DFT results

YPt<sub>2</sub>Ni<sub>3</sub> (P6/mmm, #191) | PET-OMat-S (machine-learned potential) | volume per atom 15.6 Å3/atom
ZrNbSb (Fmmm, #69) | r2SCAN | volume per atom 21.2 Å3/atom
Hf<sub>2</sub>Zr<sub>4</sub>S<sub>3</sub> (P-1, #2) | PBEsol | volume per atom 19.4 Å3/atom
CsRbFeH<sub>4</sub> (I-4m2, #119) | PBEsol | volume per atom 21.8 Å3/atom
Na<sub>2</sub>PtTe<sub>2</sub> (Cmc2<sub>1</sub>, #36) | r2SCAN | volume per atom 27.5 Å3/atom
PbGe<sub>3</sub>Si<sub>14</sub>C<sub>2</sub> (Pm, #6) | PET-MAD-S 1.6 (machine-learned potential) | volume per atom 19.5 Å3/atom
ScGaAl<sub>2</sub>O<sub>6</sub> (P-3m1, #164) | PET-MAD-S 1.6 (machine-learned potential) | volume per atom 9.9 Å3/atom
C4N2H12Cl (P21/c) | PBEsol | volume per atom 8.5 Å3/atom; vs experiment: volume 8.97 Å³/atom (100 K, diffraction)
Nb<sub>2</sub>Co<sub>3</sub>Sn (P6<sub>3</sub>/mmc, #194) | PBEsol | volume per atom 13.9 Å3/atom
LaCN<sub>2</sub>F (Cmcm, #63) | HSE06 | volume per atom 13.3 Å3/atom
TaNbMo<sub>2</sub>Co<sub>10</sub>Al<sub>2</sub> (Imm2, #44) | r2SCAN+rVV10 | volume per atom 11.8 Å3/atom
MoIr<sub>2</sub> (I4<sub>1</sub>/amd, #141) | SevenNet-l3i5 (machine-learned potential) | volume per atom 14.9 Å3/atom
Al<sub>4</sub>Se<sub>3</sub>SCl<sub>4</sub> (P3m1, #156) | HSE06+D3 | volume per atom 26.0 Å3/atom
PbSiGe<sub>3</sub>O<sub>9</sub> (P-6c2, #188) | r2SCAN | volume per atom 13.2 Å3/atom
Sr2Pd (Pnma) | PET-MAD-S 1.6 (machine-learned potential) | volume per atom 32.1 Å3/atom
Nb<sub>3</sub>TaVN<sub>5</sub> (Cm, #8) | MACE-MPA-0 (machine-learned potential) | volume per atom 10.6 Å3/atom
rocksaline MgWN<sub>2</sub> | r2SCAN | volume per atom 9.7 Å3/atom
Hf<sub>2</sub>NiGeSi (C2/m, #12) | SevenNet-l3i5 (machine-learned potential) | volume per atom 16.1 Å3/atom
ZrTiPdIn (P4mm, #99) | PBEsol | volume per atom 18.1 Å3/atom
Ca<sub>2</sub>Mg<sub>10</sub>Al<sub>3</sub>Ga (C2, #5) | r2SCAN (remark: doubtful: it relaxed to a cell whose proportions differ from the given one's by over 8%) | volume per atom 23.9 Å3/atom
In2Ga3BAs6 (Pm) | r2SCAN | volume per atom 22.9 Å3/atom
TiSiC2 (P3m1) | PBEsol | volume per atom 11.5 Å3/atom
VMoCu10 (C2/m) | r2SCAN (remark: doubtful) | volume per atom 12.3 Å3/atom
Co<sub>3</sub>RhTe<sub>4</sub>Br<sub>4</sub> (R3m, #160) | r2SCAN+rVV10 | volume per atom 23.9 Å3/atom